First-principles data

CaSc2ZrO6 [R-3] by PBEsol+U → volume 14 Å³ per atom
La3CuGe3 [Imm2], -3% biaxial strain in the (001) plane by DFT-HSE06 → volume 24 Å³ per atom
ZnAgSrGe2 [I-4m2] by DFT-r2SCAN → volume 21 Å³ per atom
Ir2Ru4WTa [C2/m] by DFT-PBEsol → volume 14 Å³ per atom
antiperovskite InCo3N by MACE-MPA-0 (machine-learned potential) → volume 11 Å³ per atom
ZnIn2SnN4 [I-4] by DFT-r2SCAN → volume 15 Å³ per atom
SnCdPb3S5 [R3m], -1% uniaxial strain along [0001] by r2SCAN+rVV10 → volume 24 Å³ per atom
BeMgGe2P4 [I-4] by optPBE-vdW → volume 20 Å³ per atom
PdNiLaAs2 [I-4m2], +0.5% biaxial strain in the (110) plane by MACE-MPA-0 (machine-learned potential) → volume 19 Å³ per atom
Cr3V2 [I4/mmm], +1% biaxial strain in the (110) plane by DFT (LDA) → volume 12 Å³ per atom
Ga2La [Fd-3m] by r2SCAN+SOC → volume 22 Å³ per atom [experiment: Ga2La (P6/mmm): volume 23.72 Å³/atom (293 K, diffraction)]
Ag2Au3 [C2/m], at 4 GPa by DFT-HSE06 → volume 17 Å³ per atom
AlAuS2 [R-3m], +2% biaxial strain in the (0001) plane by PET-MAD-S 1.6 (machine-learned potential) → volume 20 Å³ per atom
CuYSn [P63mc] by DFT (LDA) → volume 20 Å³ per atom
GaMn2W [Fm-3m] by DFT-PBEsol → volume 12 Å³ per atom
AgPdLuMg [F-43m] by DFT (LDA) → volume 18 Å³ per atom